Simulation summary

Formula  Space group  System  Functional  Remark  Volume per atom [A^3/atom]  experimental value
epsilon-Bi2O3  Pccn  -1.2% biaxial strain in the (001) plane  r²SCAN  -  18  unstrained Bi2O3 (Pccn): volume 17.62 Å³/atom (293 K, diffraction)
Hf6NO  No. 148  3 GPa  r²SCAN  -  17  -
ScSeS  No. 2  -  r²SCAN  -  21  -
C10H9BrClNO2  No. 4  -  PET-OMAD-S+D3(BJ) (machine-learned potential)  -  10  volume 10.69 Å³/atom (110 K, diffraction)
YInMn2O7  No. 74  -  r2SCAN+rVV10  -  11  -
PbHf2ZrO7  P21/m  -  HSE06  -  14  -
Sn5SSe3Te  No. 107  1 GPa  PBEsol  -  26  -
CoAg7  No. 225  -  PET-OMat-S (machine-learned potential)  not the ground state  17  -